Computed values

Pt2SSe3 (P2/m), sheet, 2 layers | DFT-r2SCAN | electron affinity χ 4.67 eV
manganese(III) chloride (MnCl₃) (P3₂12, trigonal), ultrathin sheet, 2 layers thick | r²SCAN+rVV10 (remark: not the ground state) | electron affinity χ 6.46 eV
tantalum pentoxide (Ta₂O₅) (Cmmm, orthorhombic), (010) slab, 19.5 Å slab | HSE06@PBE | electron affinity χ 3.98 eV; vs experimental value: Ta2O5 (phase not stated): electron affinity = 3.3 eV
Sn₂AsI (R-3m, rhombohedral), (11-20) slab, 4.2 Å slab | RPBE | electron affinity χ 3.34 eV
SnGeSSe (R3m, rhombohedral), (11-20) slab, 6.0 Å slab | DFT-PBEsol | electron affinity χ 4.08 eV
MgKAs (P6₃mc, hexagonal), (11-20) slab, 8.9 Å slab | DFT-PBEsol | electron affinity χ 2.05 eV
BN (P-6m2), sheet, 2 layers | optB88-vdW (remark: doubtful) | electron affinity χ 1.77 eV; vs experimental value: BN (cubic, F-43m): electron affinity = -0.3 eV
Ga₅InN₆ (P31m, trigonal), (10-10) slab, 14.6 Å slab | DFT-PBEsol | electron affinity χ 4.57 eV
platinum disulfide (PtS₂) (P-3m1, trigonal), ultrathin sheet, 3 layers thick | DFT-PBE | electron affinity χ 4.84 eV
vacancy-ordered double perovskite Cs2TeCl6 (Fm-3m), (111) surface, 18.7 Å film | DFT-HSE06 | electron affinity χ 3.10 eV
HfBaN₂ (R3m, rhombohedral), (11-20) slab, 3.6 Å slab | DFT-HSE06 | electron affinity χ 1.80 eV
CSi₇ (P3m1, trigonal), (11-20) slab, 7.3 Å slab | DFT-PBEsol | electron affinity χ 4.54 eV
B₂PSb (P3m1, trigonal), (11-20) slab, 6.9 Å slab | HSE03 | electron affinity χ 4.08 eV
Sn₄SeS₇ (P3m1, trigonal), ultrathin sheet, 2 layers thick | PBE+D3(BJ) (remark: doubtful) | electron affinity χ 5.16 eV
SnHfS₄ (Imma, orthorhombic), (110) slab, 10.4 Å slab | DFT-PBEsol | electron affinity χ 5.25 eV
AlGaInAs₃ (P3m1, trigonal), (11-20) slab, 8.2 Å slab | DFT-PBEsol | electron affinity χ 4.08 eV
ZrO2 (Pca21), (100) surface, 10.6 Å film | DFT-PBE | electron affinity χ 3.33 eV; vs experimental value: ZrO2 (phase not stated): electron affinity = 2.4 eV
strontium cerate (SrCeO₃) (P3m1, trigonal), (11-20) slab, 5.7 Å slab | DFT-PBEsol | electron affinity χ 2.33 eV
yttrium orthoaluminate (YAlO₃) (R-3c, rhombohedral), (11-20) slab, 7.9 Å slab | WC | electron affinity χ 2.33 eV
Al₃AsSb₂ (Imm2, orthorhombic), (010) slab, 12.7 Å slab | DFT-r2SCAN | electron affinity χ 4.18 eV
ilmenite FeTiO₃, (0001) slab, 9.2 Å slab | DFT-r2SCAN | electron affinity χ 3.95 eV
α-PbO2-type tin dioxide, (100) slab, 4.8 Å slab | DFT-PBE | electron affinity χ 6.52 eV; vs experimental value: SnO2 (P42/mnm): electron affinity = 4.8 eV
CuLiBr₂ (P-4m2, tetragonal), ultrathin sheet, 1 monolayer | rSCAN | electron affinity χ 2.87 eV
Li2GaAlO4 (C2/m), (010) surface, 4.3 Å film | HSE06@PBE | electron affinity χ 3.10 eV
SnSSe, neutral vacant tin site (VSn) (next to 2 S and 4 Se) in a sheet, periodic cell with 27 atoms | DFT-HSE06 (remark: doubtful) | electron affinity χ 4.85 eV
aluminum thiophosphate (AlPS₄) (I-4, tetragonal), (100) slab, 8.3 Å slab | DFT (LDA) | electron affinity χ 4.70 eV
vacancy-ordered double perovskite cesium hexachlorostannate, (111) slab, 12.4 Å slab | PBEsol+D3(BJ) | electron affinity χ 3.97 eV
HfGeTe₄ (Cmc2₁, orthorhombic), (110) slab, 3.8 Å slab | DFT-r2SCAN | electron affinity χ 3.76 eV
Ga₂SeS, neutral vacant selenium site (VSe) in a sheet, periodic cell with 32 atoms | DFT (LDA) | electron affinity χ 4.74 eV
KNaH2 (P4/mmm), (110) surface, 7.7 Å film | DFT-HSE06 | electron affinity χ 0.63 eV
BiSbSe₃ (Pnma, orthorhombic), (100) slab, 11.6 Å slab | PBEsol+D3(BJ) (remark: doubtful: the k-points may have missed a band edge, or a crossing of bands) | electron affinity χ 4.30 eV
wurtzite zinc oxide, (10-10) slab, 11.2 Å slab | PBE+D3(BJ)+U | electron affinity χ 4.72 eV; vs experimental value: electron affinity = 4.6 eV ((10-10) face)